Calculated properties

DFT (PBEsol) predicts that MoMn2Ga (Fm-3m) has an elastic stiffness coefficient c12 of 198.8 GPa, an elastic stiffness coefficient c44 of 129.3 GPa, a maximum atom-resolved spin moment of 0.617 Bohr magnetons and a Poisson's ratio (Voigt–Reuss–Hill average) of 0.317. r2SCAN meta-GGA gives HgZn5Te6 (P3m1) a me* of 0.09 m_0. r2SCAN meta-GGA gives PbTaNbV2O11 (R3m) (-1% (0001) biaxial strain) a me* of 0.93 m_0. r²SCAN+rVV10 gives 2H-MoTe2 (P63/mmc) a direction-averaged hole mass mh (harmonic mean) of 1.357 m_0. AM05 gives Hg5Se4Te (R3m) (-3% biaxial strain in the (0001) plane) a cell volume per atom of 30.3 Å^3/atom. DFT (PBEsol) gives PdPtCoTe6 (P312) an E_f of -0.35 eV atom⁻¹. r²SCAN+D4 gives ordered InTe0.5Se0.25S0.25 (R3m) (+0.75% (0001) biaxial strain) a computed lowest direct bandgap of 0.516 eV. OFR2 predicts that ZrAu3S4 (P-43m) has an electronic density of states near the Fermi level (within about 0.2 eV) of 0.895 states/eV per atom. DFT (PBEsol) gives Hf2NbAl (Cmcm) a lowest optical phonon frequency at Γ (imaginary shown as negative) of 84.71 1/cm. HSE06 hybrid DFT gives Sr4AgAu2Bi (R-3m) an E_f of -0.67 eV atom⁻¹. SevenNet-l3i5 (machine-learned potential) predicts that MgPb3S2Se2 (R-3m) has a bulk modulus B of 54 GPa. r2SCAN meta-GGA gives Sn (P63/mmc) a cell volume per atom of 35.3 Å^3/atom. Experimentally, Sn (I41/amd) has a volume of 27.05 Å³/atom (diffraction). rev-vdW-DF2 gives TiCo4Ni (F-43m) a cell volume per atom of 11.6 Å^3/atom. HSE06 hybrid DFT predicts that Cu2CdSiTe4 (C2) has an onset of the high-absorption region (α ≥ 10/μm) of 2.118 eV, a reflectance at 589 nm of 30.98 %, a refractive index at 589 nm of 3.448, an extinction coefficient at 589 nm of 0.446, a refractive index at 193 nm of 1.919 and an extinction coefficient at 193 nm of 2.143. r²SCAN+rVV10 predicts that MoSTe (P-6m2) has a calculated density of 6.555 g/cc, a mean NN distance of 2.572 Å, a unit-cell parameter a of 3.346 Å, a c-axis lattice parameter of 13.36 Å and an average nearest-neighbor distance at the 6-coordinate Mo site of 2.572 Å. HSE06 hybrid DFT predicts that ordered Hf0.125Ti0.875O2 (P1) (under uniaxial strain of +2% in the [001] direction, other dimensions fixed) has a computed energy band gap of 3.94 eV. HSE06 hybrid DFT gives NaSr2Fe2N3 (Cc) (on the lattice of NaBa2Fe2N3) a computed energy band gap of 1.62 eV. HSE06 hybrid DFT predicts that LuSbO4 (I41/a) has an E_f of -2.38 eV atom⁻¹. DFT-LDA gives ordered Ba0.5Sr0.5Tl2Se2 (P2/m) a me* of 0.41 m_0. evGW0@r²SCAN predicts that Cs2KHS2O8 (C2/m) has a computed energy band gap of 8.63 eV. PET-OMat-S (machine-learned potential) predicts that Fe5Ni6Al (Immm) (+0.75% uniaxial strain along [001]) has a cell volume per atom of 11.3 Å^3/atom. SOGGA predicts that Ni8Zn (I4/mmm) (uniaxially strained by +1% along [110]) has an electronic density of states near the Fermi level (within about 0.2 eV) of 1.575 states/eV per atom, a spin polarization P close to the Fermi level of -69.73 % and a maximum atom-resolved spin moment of 0.497 Bohr magnetons. DFT-LDA gives FeIr4Ni2Pd (Pm) a magnetic moment per atom of 0.41 μ_B/atom. HLE16 gives Cd5Hg2Te7 (R3m) (-1.5% (0001) biaxial strain) a computed lowest direct bandgap of 0.787 eV.